Computed values

Compound  Space group  System  Method  Remark  Result  measured
Mn3Co3Pt2  P-4m2  -  GGA-PBE  -  average volume per atom 13.0 A^3/atom  -
antimony sulfide  R-3m  -  PET-OMAD-S+D3(BJ) (machine-learned potential)  without LO-TO splitting  top zone-centre optical mode 293 cm-1  -
CdZn3Se2Te2  Pm  (001)-plane biaxial strain: +2.4%, cell clamped out of plane  r²SCAN  -  CBM effective mass 0.10 m₀  -
Hf5NbN6  P2/m  -  PET-OMat-S (machine-learned potential)  without LO-TO splitting  top zone-centre optical mode 528 cm-1  -
NaSH  Pbcm  -  PBE0@PBE  -  computed Eg 4.95 eV  -
Cu2InGaSe4  I-4  -2% biaxial strain in the (001) plane  GGA-PBE  -  out-of-plane strain normal to (001) 2.471 %  -
cubic lutetium dihydride  -  -  r²SCAN  without LO-TO splitting  top zone-centre optical mode 1225 cm-1  highest zone-centre phonon 1200 cm⁻¹ (powder, Raman spectroscopy)
K2BiNbO6  Fm-3m  with the lattice vectors of K2TaNbO6  HSE06@PBE  -  computed Eg (direct) 3.011 eV  -
CuAu-ordered Ga2PAs  -  (001) plane strained biaxially by -0.8%  GGA-PBE  -  CBM effective mass 0.06 m₀  -
V2Se3Te  P3m1  -  PBE+D3(BJ)  -  average volume per atom 20.0 A^3/atom  -
zirconium monogermanide  Cmcm  -  GGA-PBEsol  -  ΔEf -0.61 eV/atom  -
GdCrB4  Pbam  -  PBE+U  -  ΔEf -0.61 eV/atom  -
Au4In7Sn  P-43m  -  r²SCAN+D3(BJ)  -  computed Eg 0.00 eV  -
PbRuAs2  R3m  -  GGA-PBEsol  -  average volume per atom 24.9 A^3/atom  -
GeSi5N8  I-4  (110) plane strained biaxially by +1%  GGA-PBE  -  mean in-plane stress σ∥ (positive = tensile) 5.040 GPa  -
NiFe  R-3m  -  r²SCAN  doubtful  average electron speed at the Fermi level 3.622 10⁵ m/s  -
L12 Ag3Au  Pm-3m  on the lattice of Ag3In  GGA-PBE  doubtful  average electron speed at the Fermi level 10.51 10⁵ m/s  -
tantalum nitride  P63/mmc  (11-20)-plane biaxial strain: -1.5%, cell clamped out of plane  r²SCAN  -  electronic density of states near the Fermi level (within about 0.2 eV) 0.141 states/eV per atom; strain energy Es 13.56 meV atom⁻¹; mean in-plane stress σ∥ (positive = tensile) -13.66 GPa  -
Co3Ni2Si10  C2/m  -2% uniaxial strain along [100]  r²SCAN  -  lattice constant a 12.24 Å; lattice constant b 3.778 Å; c lattice constant 9.220 Å; mass density 5.100 g cm⁻³; average nearest-neighbor distance 2.277 Å; minimum first-shell coordination distance d_min of Co 2.268 Å  -
Li4H3O3I  P21/m  -  PW91  -  ΔEf -1.67 eV/atom  -
GaVS2Se2  Pm  under +2.4% shear between [001] and [010]  DFT-LDA  -  magnetic moment per atom 0.00 Bohr magnetons per atom  -
spinel magnesium gallate  -  (001) plane strained biaxially by -3%  GGA-PBE  doubtful  harmonic mean of the directional hole effective masses 1.437 m₀  -
AlGaO3  R-3  -  GLLB-SC  -  harmonic mean of the directional hole effective masses 1.784 m₀  -
InBP2  P-4m2  (001)-plane biaxial strain: +4.5%, cell clamped out of plane  r²SCAN  -  strain energy Es 44.75 meV atom⁻¹; mean in-plane stress σ∥ (positive = tensile) 8.247 GPa  -
Cu2ZnSnO4  P-3m1  (0001) plane strained biaxially by -1.5%  GGA-PBEsol  -  average volume per atom 12.7 A^3/atom  -
strontium iron niobate  P4/mmm  -  LAK  -  electronic density of states near the Fermi level (within about 0.2 eV) 0.100 states/eV per atom; spin polarisation of the electronic states near the Fermi level -37.63 %; highest spin magnetic moment among all atomic sites 4.126 μ_B  -
Zn4Te2SSe  Amm2  external pressure of 4 GPa  PBE+D4+SOC  -  computed Eg (direct) 0.824 eV  -
HfZr5O6  P-6  -  GGA-PBEsol  -  mass density 8.081 g cm⁻³; average nearest-neighbor distance 2.174 Å; lattice constant a 5.239 Å; c lattice constant 6.317 Å; mean first-shell distance at the Zr site 2.220 Å  -
CdPbO2  -  freestanding sheet, +2% in-plane biaxial strain  PBE+D3  -  harmonic mean of the directional hole effective masses 0.583 m₀; strain energy Es 6.243 meV atom⁻¹; average in-plane stress (tensile positive) 1.081 N/m  -
Pb3Zr2TiO9  Pm  (010) plane strained biaxially by -0.8%  r²SCAN  -  average volume per atom 13.9 A^3/atom  -
InAlPBi  P3m1  -  PBE+D3  -  electronic density of states near the Fermi level (within about 0.2 eV) 0.254 states/eV per atom; average electron speed at the Fermi level 3.573 10⁵ m/s  -
Ge2ZrTiO6  P4/mmm  -  GGA-PBE  without LO-TO splitting  top zone-centre optical mode 780 cm-1  -